First-principles data

- Co2Si (P63/mmc): CHGNet 0.3.0 (machine-learned potential) volume 10.7 Å³ per atom [experiment: Co2Si (Pnma): volume = 10.89 Å³/atom (diffraction)]
- Ca2PF (Pmmn): PBEsol volume 20.8 Å³ per atom